r2SCAN run on Cd15Be8PdO24 (P1), (010) surface (remark: may be polar) finished: surface formation energy = 0.97 J m-2
r2SCAN run on VB3 (C2/m), dilute W solute finished: ΔH_sol(W) = -1.05 eV, solution energy of W at the solubility limit = 0.20 eV, relaxation volume of the W solute = 3.3 Å3
r2SCAN run on Ca2VO4Br (Pbcm) finished: net magnetization = 0.00 μB per atom
r²SCAN+rVV10 run on HgSn2As2(0001) (R-3m) finished: vacuum work function = 5.14 eV
r2SCAN run on Ti3VGa2N2 (P3m1) finished: elastic shear modulus = 123 GPa, Young's modulus = 297 GPa
r2SCAN run on SrHf7O15 (P-1) finished: cell volume per atom = 12.0 Å3/atom
r2SCAN run on Ni7PtSi8(1-10) (P-1), spin-restricted finished: surface formation energy = 1.83 J m-2
r2SCAN run on CeSiBO5 (P31) finished: cell volume per atom = 11.3 Å3/atom; vs experiment: volume 11.34 Å³/atom (diffraction)
PBEsol run on TiTa3Nb2 (Cmmm) finished: net magnetization = 0.00 μB per atom
r²SCAN+rVV10 run on Ni5SbSe2 (I4/mmm), spin-restricted finished: cell volume per atom = 15.2 Å3/atom
r2SCAN run on Tm2AlSi2(011) (Immm) finished: surface formation energy = 1.36 J m-2
r²SCAN+rVV10 run on SrNiSn4 (Cmcm) finished: elastic shear modulus = 19 GPa, Young's modulus = 52 GPa
r2SCAN run on Ba2CaO3 (P-3m1), v_{O}^{×} center finished: change in net magnetic moment per vacancy = 1.07 μB
r2SCAN run on Ho3Ni2Sn3 (Cmcm) finished: ΔEf = -0.74 eV/atom
r2SCAN run on YSc4Zr (Amm2) finished: bulk modulus = 57 GPa
r²SCAN+rVV10 run on HgZnSeS (R3m) finished: bulk modulus = 65 GPa
r2SCAN run on Er4P3I (P63/mmc) finished: volumetric mass density = 7.80 g/cc, signed distance to the hull of all other phases (positive above) = 48 meV/atom, density of states at the Fermi level = 0.49 per eV per atom
r2SCAN run on Sc2Zr4N3 (P42/mnm), neutral N vacancy, N-rich finished: defect formation energy = 4.37 eV
HSE06 run on cubic calcium titanate finished: net magnetization = 0.00 μB per atom
r²SCAN+rVV10 run on Y2(CN2)3 (R-3c) finished: elastic shear modulus = 21 GPa, Young's modulus = 58 GPa
r²SCAN+U run on Na4CoO3 (Cc), (001) surface (remark: with the H2O split) finished: Ead of H2O on a metal(loid) cation = -2.02 eV
r²SCAN+U+rVV10 run on AgRhO2(10-16) (P63/mmc) (remark: may be polar) finished: surface formation energy = 1.68 J m-2
r2SCAN run on KAsClF3 (Pbca) finished: net magnetization = 0.00 μB per atom
r2SCAN run on Cr (Pm-3n) finished: elastic shear modulus = 125 GPa, Young's modulus = 325 GPa; vs experiment: Cr (Im-3m): shear modulus 114.72 GPa (298 K, quasi-isotropic), Young's modulus 289 GPa (293 K)